Computed values

When monoclinic YOF (No. 13) is calculated with HSE06, the computed direct gap E_g^dir is 6.82 eV. Experimentally, YOF (R-3m) has a band gap of 7.2 eV (powder).
When tetragonal TaAu3 (No. 139) is calculated with G0W0 from r²SCAN, the τ_e at 2 eV (G₀W₀) is 4.1 fs, the G₀W₀ IMFP for 2 eV electrons is 2.2 nm, the G₀W₀ IMFP for 5 eV electrons is 1.2 nm, the G0W0 quasiparticle lifetime of holes 2 eV below the Fermi level is 7.5 fs and the inelastic mean free path (IMFP) of 2 eV holes from G₀W₀ is 5.4 nm.
We ran r²SCAN+rVV10 on the (321) face of cubic Ta4W3Sn (No. 229) and found that its E_surf is 3.14 J m-2.
When Cu3Au-type Ni3Pt is calculated with r2SCAN, the maximum atomic magnetic moment μ_max is 0.90 μ_B, the net magnetization is 0.70 T, the magnitude of the spin polarisation P at the Fermi energy is 76 % and the energy advantage of parallel spin alignment over the best alternative arrangement is 82 meV per magnetic atom. In experiments on it, the saturation moment per atom is 0.38 μB (Cu3Au type (L1_2), ordered, annealed, ordered; extrapolated to 0 K).